Simulation summary

formula	space group	system	functional	volume [Å³ per atom]	expt.
AgGaO₂	I4̄2d	under uniaxial strain of +2.4% in the [110] direction	HSE06	14	unstrained AgGaO2 (Pna21): volume = 13.59 Å³/atom (293 K, diffraction)
trigonal Li₂ZrF₆	-	-	PET-MAD-S 1.6+D3(BJ) (machine-learned potential)	11	volume = 11.09 Å³/atom (diffraction)
Li2O	Fm-3m	+4.5% uniaxial strain along [001]	PBEsol	8	unstrained Li2O (Fm-3m): volume = 8.26 Å³/atom (diffraction)
LiSbSe₂	R3̄m	-	PET-OMat-S (machine-learned potential)	23	-
BeTe	F-43m	-	TM	22	-
Cd2Hg3Zn3S8	P3m1	-	optPBE-vdW	24	-
TaCu	P4/mmm	-	OFR2	15	-
YZnGa	P63mc	at 8 GPa	HSE12	19	-
InGa2AlSb2As2	Cm	-2% uniaxial strain along [001]	r2SCAN	27	-
Li₂SiS₃	Cc	-	r2SCAN	19	-
KTlGe	P6̄m2	-	PBEsol+D3(BJ)	31	-
ScInSe₂	P6₃/mmc	under biaxial strain of -1% in the (0001) plane	PET-OMat-S (machine-learned potential)	25	-
V₈Ni₃Pd	C2/m	-	PBEsol	12	-
Al₂Tl₂SSe₃	P3m1	-	HSEsol	22	-
RbLaSe₂	R3̄m	-	PET-OMat-S (machine-learned potential)	35	volume = 33.60 Å³/atom (153 K, diffraction)
W₃Zn₂CdAl₆	Fmmm	-	PET-OMat-S (machine-learned potential)	16	-
SrS	R3m	-	HSE06	28	SrS (Fm-3m): volume = 27.27 Å³/atom (diffraction)
In2Ga4P3Sb3	P3m1	-	r2SCANh	26	-
MoNb₂CN₂	I4/mmm	-	PBEsol	10	-
TiIrCu	I4mm	-	MACE-MPA-0 (machine-learned potential)	14	-
Y₂LuInO	P4/mmm	-	LDA	20	-
Hg4MgSeTe4	R3m	-	PET-OMAD-S (machine-learned potential)	33	-
K₂Li₂SeTe	P4mm	under uniaxial strain of +1.2% in the [110] direction	HSE06	27	-
Hg4Se3Te	R3m	-	optB88-vdW	32	-
Ba2Au2SnSbGe4	Amm2	-	HSE03+SOC	25	-
NaLiSrSe2	P3m1	-	AM05	26	-
TlPbTeBr	R3m	-	vdW-DF-cx	35	-
LiSbTe₂	R3̄m	-	r2SCAN	29	-
In2AlN3	P3m1	-	PBEsol	14	-
NiBi₂	C2/m	-	r2SCAN+rVV10	23	-
Co₄PtNi	P6/mmm	-	EAM (force field)	11	-
SrAgAsO₄	Cmcm	-	r2SCAN+D3(BJ)-ATM	15	-